First-principles data

Measurements on TiH2 (Fm-3m) find a volume of 7.42 Å³/atom (diffraction). Within GGA-PBE, delta-titanium dihydride is found to have a volume of 7 Å³ per atom. Experiment gives CrSb (P63/mmc) a volume of 19.88 Å³/atom (diffraction). NiAs-type chromium monoantimonide was studied in MACE-MPA-0 (machine-learned potential), where its volume equals 21 Å³ per atom. Within GGA-PBEsol, CrBaSb$_{2}$ in I4/mmm, #139 is found to have a volume of 30 Å³ per atom. ordered GeS$_{0.5}$Se$_{0.5}$ in R-3m, #166 was studied in PW91, where its volume equals 22 Å³ per atom. Ti3AlN in Pm-3m (+0.75% biaxial strain in the (001) plane) was studied in MACE-MPA-0 (machine-learned potential), where its volume equals 14 Å³ per atom. Within PET-OMat-S (machine-learned potential), Ga$_{2}$MoSc in Pmm2, #25 is found to have a volume of 17 Å³ per atom. Si$_{7}$C$_{3}$ in Imm2, #44 was studied in PET-OMat-S (machine-learned potential), where its volume equals 14 Å³ per atom. In experiments on ZrO2 (Fm-3m), the volume is 10.99 Å³/atom (diffraction). Within GGA-PBE, fluorite zirconium oxide is found to have a volume of 11 Å³ per atom. Experimentally, CuNiSb2 (P-3m1) has a volume of 18.26 Å³/atom (diffraction). CuNiSb2 in P-3m1 was studied in PET-OMat-S (machine-learned potential), where its volume equals 19 Å³ per atom. Measurements on Na2CO3 (C2/m) find a volume of 11.52 Å³/atom (diffraction). monoclinic soda ash was studied in GGA-PBE, where its volume equals 12 Å³ per atom. Within MACE-MPA-0 (machine-learned potential), InLa$_{2}$ in P6$_{3}$/mmc, #194 (biaxial ε$_{∥}$ = +1%, (0001) plane) is found to have a volume of 33 Å³ per atom. ordered ZrS$_{1.5}$Te$_{0.5}$ in P3m1, #156 (biaxial ε$_{∥}$ = +3%, (0001) plane) was studied in PBE+D3(BJ), where its volume equals 24 Å³ per atom. ScTaO4 in Cmc21 (at 10 GPa) was studied in r²SCAN, where its volume equals 12 Å³ per atom. Within GGA-PBEsol, Cr$_{2}$Mo$_{2}$CN$_{3}$ in P-6m2, #187 (P-6m2 atomic arrangement with 15% mixed pairs) is found to have a volume of 9 Å³ per atom. ordered LiZn$_{0.5}$Cd$_{0.5}$P in P-4m2, #115 (under uniaxial strain of -2% in the [100] direction) was studied in GGA-PBE, where its volume equals 17 Å³ per atom. Co2NiCu2 in P3m1 (-1.5% uniaxial strain along [0001]) was studied in EAM (force field), where its volume equals 11 Å³ per atom. Within rigid-ion Morse (force field), MgZn2O3 in Cm (-1% biaxial strain in the (010) plane) is found to have a volume of 12 Å³ per atom. Mo$_{2}$W$_{2}$Nb in Fmmm, #69 was studied in GGA-PBE, where its volume equals 16 Å³ per atom. MgZnO2 in Cm was studied in rigid-ion Morse (force field), where its volume equals 9 Å³ per atom. Within GGA-PBEsol, Al$_{7}$CuRu$_{8}$ in I4/mmm, #139 (biaxial ε$_{∥}$ = +1%, (001) plane) is found to have a volume of 13 Å³ per atom. Mg2ZrTiO6 in Fm-3m was studied in rigid-ion Morse (force field), where its volume equals 12 Å³ per atom. Within LAK, TaP in P-6m2 (at 2.5 GPa) is found to have a volume of 16 Å³ per atom. Rh$_{2}$WTi in P4/mmm, #123 (biaxial ε$_{∥}$ = +0.8%, (001) plane) was studied in GGA-PBEsol, where its volume equals 15 Å³ per atom. RuHfCaSrO$_{6}$ in I-4, #82 was studied in GGA-PBEsol, where its volume equals 12 Å³ per atom. Within MACE-MPA-0 (machine-learned potential), SnPbLa$_{2}$O$_{6}$ in R-3, #148 (under uniaxial strain of +2.4% in the [11-20] direction) is found to have a volume of 17 Å³ per atom. Within GGA-PBE, ordered Hf$_{0.25}$Ti$_{0.75}$Si in Pm, #6 (biaxial ε$_{∥}$ = -0.75%, (001) plane) is found to have a volume of 15 Å³ per atom. Mg2CdHg2S5 in I-4m2 was studied in DFT-LDA, where its volume equals 23 Å³ per atom. Within MACE-MPA-0 (machine-learned potential), SnEuN$_{2}$ in P3m1, #156 (biaxial ε$_{∥}$ = +0.8%, (0001) plane) is found to have a volume of 18 Å³ per atom. Within MACE-MPA-0 (machine-learned potential), CdTi4P4S in I4/mmm (at 4 GPa) is found to have a volume of 18 Å³ per atom. Within GGA-PBEsol, MoCr$_{2}$RuN$_{4}$ in Pmm2, #25 is found to have a volume of 9 Å³ per atom. As measured, NbN (P-6m2) has a volume of 10.44 Å³/atom (diffraction). Within PBE+rVV10L, WC-type niobium mononitride in P-6m2, #187 is found to have a volume of 11 Å³ per atom. ordered BeHg$_{1.5}$Zn$_{1.5}$S$_{4}$ in P3m1, #156 was studied in PET-OMAD-S (machine-learned potential), where its volume equals 20 Å³ per atom.